Task: estimate the DFT-r2SCAN result for InCu3O2 (R-3m).
Answer: density of states N(E) averaged over approximately EF ± 0.4 eV 0.093 states/eV per atom

In experiments on bulk Cd0.75Zn0.25O (alloy, Fm-3m), the optical gap is 2.8 eV.
Task: estimate the r2SCAN0+D4 result for a (010)-oriented surface of ordered Cd0.75Zn0.25O (C2/m) (t_film = 6.6 Å).
Answer: calculated min. direct gap 2.185 eV